Computed values

## WSSe (space group C2/m), sheet, 1 layer
PBE+D3(BJ) results
cleavage energy Ecl: 0.56 J m⁻²

## Au2CuSn3 (space group P-3m1, #164), (10-10) facet, 3.7 Å film
PBEsol results
remark: doubtful
electronic DOS in a window of about ±0.2 eV centered on the Fermi energy: 0.601 states/eV per atom

## PtAgCuZn (space group Pmm2), (110) surface, 6.7 Å film
PBEsol results
E_surf: 1.29 J m⁻²

## NiFe (space group Fmmm), neutral Ni-on-Fe antisite (next to 6 Fe and 6 Ni), 32-atom cell
PBEsol results
average displacement of first-nearest-neighbor atoms away from the defect site: -0.008 Å
maximum host-atom displacement Δr_max: 0.023 Å

## Hf2ZrNbO8 (space group C222, #21)
r2SCAN results
remark: doubtful: it includes the strain energy of another functional's geometry
E_form: -3.49 eV/atom

## InLiO (space group Cmmm, #65), under -0.8% of biaxial strain in the (110) plane (on the ordered crystal's own axes)
WC results
electronic DOS in a window of about ±0.4 eV centered on the Fermi energy: 0.149 states/eV per atom

## filled skutterudite EuRu4P12, Os incorporated on the Ru sublattice (Os_Ru), 1 in 8
r2SCAN results
total spin moment ms of the cell: 13.37 μ_B
maximum site-projected spin moment: 6.624 μ_B

## TiSi2, thin (001)-oriented layer, about 8 Å thick, with Nb for the outermost Ti
PBE results
work function: 3.98 eV

## tetragonal SrTiO3
PBE results
calculated bandgap: 1.97 eV
experiment: band gap = 3.26 eV (perovskite, single crystal, 3 K, optical absorption)

## HfMoN2 (space group P-6m2, #187), neutral interstitial C atom (C_i), 36-atom cell, from the pure elements
PBE results
E_form: 4.31 eV

## Hf5C3N2 (space group C2/m, #12), O incorporated on the C sublattice (O_C) (site 1 of 2), 1 in 9
PBEsol results
electronic DOS in a window of about ±0.4 eV centered on the Fermi energy: 0.226 states/eV per atom

## MoAl5 (space group P6322), neutral Al vacancy (site 2 of 3), 48-atom cell, Al-rich
rev-vdW-DF2 results
remark: doubtful: it includes the strain energy of another functional's geometry
E_form: 1.73 eV